DFT results

orthorhombic Li3NpS4 (space group Fmmm, orthorhombic) was studied in DFT-PBEsol, where its average volume per atom equals 17.8 Å³ per atom. Within SevenNet-0 (machine-learned potential), trigonal PtAg2CuIn2 (space group P3m1, trigonal) is found to have an average volume per atom of 17.9 Å³ per atom. cubic VF3 (space group Pm-3m, cubic) was studied in DFT-PBEsol, where its average volume per atom equals 14.1 Å³ per atom. In the lab, VF3 (R-3c) shows a volume of 12.95 Å³/atom (diffraction). triclinic C8H6N2O2Te4 (space group P-1, triclinic) (+2% biaxial strain in the (010) plane) was studied in r2SCAN+D3(BJ), where its average volume per atom equals 15.0 Å³ per atom. VCu2Ge (space group I4/mmm) (+1% uniaxial strain along [110]) was studied in SevenNet-0 (machine-learned potential), where its average volume per atom equals 13.2 Å³ per atom. Within PET-OMat-S (machine-learned potential), trigonal CdMg5Se6 (space group P3m1, trigonal) is found to have an average volume per atom of 27.5 Å³ per atom. Within DFT-r2SCAN, chalcopyrite CuBSe2 (space group I-42d) (-1.5% biaxial strain in the (001) plane) is found to have an average volume per atom of 16.7 Å³ per atom. Mn2AlZn (space group P4/mmm) was studied in HISS (remark: doubtful), where its average volume per atom equals 15.7 Å³ per atom. Within DFT-HSE06, tetragonal HfCr4In3 (space group P4/mmm, tetragonal) (remark: doubtful: it relaxed to a cell whose proportions differ from the given one's by over 8%) is found to have an average volume per atom of 19.4 Å³ per atom. Within DFT (LDA), tetragonal ZrRhAl5 (space group P4/mmm, tetragonal) is found to have an average volume per atom of 16.4 Å³ per atom. Within r2SCAN+D3(BJ), tetragonal Ca3YPt4 (space group I4/mmm, tetragonal) (-1.5% uniaxial strain along [001]) is found to have an average volume per atom of 20.3 Å³ per atom. Within MACE-MPA-0 (machine-learned potential), orthorhombic Cu3VSe2Te2 (space group Cmm2, orthorhombic) (Cmm2 order) is found to have an average volume per atom of 24.5 Å³ per atom. Within DFT-r2SCAN, orthorhombic Zr3Sc3Rh4In6 (space group Amm2, orthorhombic) (at 4 GPa) is found to have an average volume per atom of 19.3 Å³ per atom. Ti2VMo2 (space group R-3m) (at 2 GPa) was studied in DFT-r2SCAN, where its average volume per atom equals 15.2 Å³ per atom. Ag2HgSnS2Se2 (space group P1) (P1 order with 50% unlike pairs) was studied in MACE-MPA-0 (machine-learned potential), where its average volume per atom equals 27.4 Å³ per atom. orthorhombic C3H5F5NNb (space group Pna2_1, orthorhombic) was studied in r2SCAN+D3(BJ), where its average volume per atom equals 12.8 Å³ per atom.